First-principles data

## Al6MnO19Si4 (space group #11)
r²SCAN+U results
volume per atom: 10.1 Å³/atom

## ThPaN3 (space group Pnma)
DFT-r2SCAN results
volume per atom: 15.8 Å³/atom

## C14H17N3O5 (space group #2)
r²SCAN+rVV10 results
volume per atom: 8.7 Å³/atom

## Ta6MnGa (space group Pm-3)
DFT-r2SCAN results
volume per atom: 17.0 Å³/atom

## Tm2S3 (thulium(III) sulfide) (space group #11)
DFT-r2SCAN results
volume per atom: 22.1 Å³/atom
experiment: volume 22.46 Å³/atom (diffraction)

## AgO6Sr5 (space group #12)
DFT-r2SCAN results
volume per atom: 16.5 Å³/atom

## YPd7As2 (space group I4/mmm)
DFT-r2SCAN results
volume per atom: 16.9 Å³/atom

## K5LaO4 (space group #71)
DFT-r2SCAN results
volume per atom: 21.1 Å³/atom